Computed values

Cr3O2F4 in P42/mnm | GGA-PBE | E<sub>form</sub>: -2.17 eV atom⁻¹
Ni3Be in P4/mmm | r2SCAN, from the elastic constants | polycrystalline longitudinal sound velocity: 6.64 km s⁻¹ | v<sub>t</sub> (polycrystal): 3.69 km s⁻¹ | Debye temperature θ<sub>D</sub> calculated from elastic constants: 571 K
trigonal Fe<sub>2</sub>Cs<sub>3</sub>Cl<sub>9</sub> in P-3m1 | r2SCAN+U | site magnetic moment (max.): 3.98 Bohr magnetons | μ<sub>0M</sub>: 0.00 T | energy gain of the FM state over the most stable alternative spin configuration: -59 meV per magnetic atom [lab value: Fe2Cs3Cl9 (P63/mmc): ordered moment = 4.23 μB (for Fe, at 1.6 K, by neutron diffraction, on a powder)]
cubic SrCsCl<sub>3</sub> in Im-3 | r²SCAN | theoretical density: 3.02 g/cm^3 | decomposition energy (negative if stable): 6 meV/atom | cohesive energy (E<sub>coh</sub>): 3.90 eV atom⁻¹
InTaI6 in P-31c | r2SCAN+rVV10 | theoretical density: 5.59 g/cm^3 | decomposition energy (negative if stable): 93 meV/atom | cohesive energy (E<sub>coh</sub>): 2.95 eV atom⁻¹ | density of states at the Fermi energy: 0.11 per eV per atom
monoclinic BeCO<sub>3</sub> in Cc | HSE | calculated min. direct gap: 7.12 eV | theoretical density: 2.51 g/cm^3 | decomposition energy (negative if stable): 119 meV/atom
rhombohedral TaNaN<sub>2</sub> in R-3m | r²SCAN | net magnetic moment μ: 0.00 Bohr magnetons per atom
rhombohedral Rh<sub>5</sub>Er<sub>3</sub>Li<sub>2</sub> in R-3m | r²SCAN (remark: 4f moments left out) | net magnetic moment μ: 0.00 Bohr magnetons per atom
monoclinic Li<sub>7</sub>Si<sub>2</sub>O<sub>10</sub>As in Cm, ion: Li, by: vacancy, directions: 1 | a learned potential (on structures that it relaxed and DFT didn't) | Li vacancy migration barrier along the lowest-energy path (machine-learning potential): 0.82 eV
monoclinic CeLa<sub>2</sub>O<sub>5</sub> in C2/c | DD-r2SCANH with spin-orbit coupling | calculated energy band gap: 4.74 eV
AgMnF4 (silver manganese fluoride) in P21/c, monoclinic | r2SCAN+U | volume per atom: 13.0 Å^3/atom
rhombohedral RhMnTlSe<sub>3</sub> in R3m | r²SCAN | theoretical density: 7.08 g/cm^3 | decomposition energy (negative if stable): 41 meV/atom | cohesive energy (E<sub>coh</sub>): 3.67 eV atom⁻¹